DFT results

Li2Ni3F8 (P4332) / r2SCAN+U / computed bandgap energy: 4.95 eV
Mn₃Fe(102) surface (#123) / r2SCAN / E_surf: 2.12 J m⁻²
ordered Mg₀.₂Zn₀.₈Se (#36) / a switching path (energies and Berry phases in r2SCAN) / theoretical polarization switching field: 35.4 MV/cm
ordered Hg₀.₂Cd₀.₈Te (#160) / a fit to the RPA's screening (on r2SCAN's bands) / range-separation parameter μ: 1.11 Å⁻¹
La₂O (#166) / r2SCAN, from the optical spectrum / ħω_p (Drude): 1.00 eV
GaSnBi (#62) / r2SCAN+rVV10 / ratio of the second-largest to the largest principal plasma energy: 0.80 / α_sol (flat surface): 19 % / visible light transmittance of a film 200 nm thick: 0.00 % / Q_LSP (−ε′/ε″) at 555 nm: 1.21 / optical reflectivity at a wavelength of 555 nm: 80 % / polarization contrast in reflectance at 555 nm: 8 points
CaGe₃Se₄ (#160) / r2SCAN+rVV10 / total magnetic moment per atom: 0.00 μB/atom
double perovskite Sr₂ZnMoO₆ (#87) / evGW0 from r2SCAN / minimum vertical QP gap in eigenvalue-only self-consistent GW with fixed W (evGW0): 4.43 eV
Ce₃Ga (#221) / r2SCAN / maximum atomic magnetic moment μ_max: 1.12 Bohr magnetons / μ_0M_s: 0.45 T / absolute value of the spin polarization at E_F: 57 % / E(lowest non-FM order) − E(FM): 37 meV per magnetic atom
CdI2-type CoI₂(101̄3) surface / r2SCAN+rVV10 / E_surf: 0.25 J m⁻²
Sc₂CS (#166) / r2SCAN / formation energy: -1.55 eV per atom
CsPdBi(001) surface (#11) / r2SCAN+rVV10 / E_surf: 0.13 J m⁻²
AgInAl4Te8 (C2) / HSE06 / computed E_g^dir: 1.21 eV
YPdGa (#62) / r2SCAN+rVV10 / bulk modulus B: 107 GPa
Na₃MoO₃F₃ (#146) / r2SCAN with independent particles and HSE06's gap, at long wavelengths / static birefringence Δn (IPA): 0.182 / static refractive index in the independent-particle approximation: 1.69
Fe5Ge (P-3m1) / r2SCAN / maximum atomic magnetic moment μ_max: 2.79 Bohr magnetons / μ_0M_s: 2.09 T / absolute value of the spin polarization at E_F: 47 % / E(lowest non-FM order) − E(FM): 66 meV per magnetic atom
NbGeH (#187) / r2SCAN / mass per unit volume: 7.48 g/cm³ / energy relative to competing phases: -38 meV/atom / cohesive energy (E_coh): 4.58 eV per atom / density of states at the Fermi level: 0.19 per eV per atom
PtO₂ (#186) / HSE06+D3 / formation energy: -0.36 eV per atom [lab value: PtO2 (phase not stated): formation enthalpy -134 kJ/mol (298 K)]
HfZr₂N₄(101) surface (#62) / r2SCAN / E_surf: 1.70 J m⁻²
Ti2HgN (P63/mmc) / r2SCAN / formation energy: -1.15 eV per atom
CdI2-type GeI2 (P-3m1), start: r²SCAN / G0W0@r2SCAN / minimum direct G0W0 band gap (r2SCAN starting point): 2.77 eV / E_g,dir − E_g (G0W0 on r2SCAN): 0.00 eV [lab value: band gap 2.59 eV (optical measurement)]
Al₉Si₂O₁₆(BO₃) (#8) / r2SCAN0 / average volume per atom: 10.4 Å³ per atom
Li₂SnS₃ (#15) / r2SCAN+rVV10 / average volume per atom: 18.0 Å³ per atom [lab value: volume 18.06 Å³/atom (296 K, diffraction)]
Ti₆Ga₂H (#225) / r2SCAN / ρ_ph(300 K) along the best-conducting direction (r2SCAN, SOC-corrected where applicable): 52.07 μΩ-cm